Computed values

Experimentally, SiS2 (I-42d) has a volume of 21.34 Å³/atom (diffraction). silicon disulfide (SiS2) in #33 was studied in LDA, where its atomic volume equals 20.4 Å3/atom.
Within HSE06, Zn3SnS2Se2 in Cmmm is found to have an atomic volume of 19.6 Å3/atom.
CuGaW2O8 in #15 was studied in MACE-MPA-0 (machine-learned potential), where its atomic volume equals 11.4 Å3/atom.
In the lab, unstrained Sr2VO4 (I4/mmm) shows a volume of 13.22 Å³/atom (diffraction). Within MACE-MPA-0 (machine-learned potential), α-Sr2VO4 in I4/mmm (+0.8% biaxial strain in the (100) plane) is found to have an atomic volume of 13.9 Å3/atom.
PdPtNi2GeSi in #99 was studied in r2SCAN, where its atomic volume equals 13.0 Å3/atom.
LaRh2Zn3 in P6/mmm was studied in SevenNet-l3i5 (machine-learned potential), where its atomic volume equals 18.1 Å3/atom.
Within PET-MAD-S 1.6+D3(BJ) (machine-learned potential), In3GaSe3S in #8 (P = 2 GPa) is found to have an atomic volume of 25.8 Å3/atom.
Ga3BN3P in P3m1 was studied in PBEsol, where its atomic volume equals 11.5 Å3/atom.
SbSeCl in #160 was studied in vdW-DF, where its atomic volume equals 32.4 Å3/atom.
Hg2Cd3S4Se in #160 was studied in HISS, where its atomic volume equals 25.9 Å3/atom.
Li4Cl3Br in Pm-3m was studied in r2SCAN, where its atomic volume equals 17.7 Å3/atom.
Experimentally, HgTe (F-43m) has a volume of 33.50 Å³/atom (diffraction). Within HSE06, cinnabar mercuric telluride is found to have an atomic volume of 33.3 Å3/atom.
LaCuAl2Ga in #107 ((001) in-plane biaxial strain of +1.5%) was studied in MACE-MPA-0 (machine-learned potential), where its atomic volume equals 19.9 Å3/atom.
AsP3 in #164 was studied in rVV10, where its atomic volume equals 22.3 Å3/atom.
As measured, PdF4 (Fdd2) has a volume of 12.57 Å³/atom (diffraction). palladium tetrafluoride (PdF4) in #43 was studied in rev-vdW-DF2, where its atomic volume equals 12.5 Å3/atom.
NbCuZn2 in #65 was studied in r2SCAN, where its atomic volume equals 14.2 Å3/atom.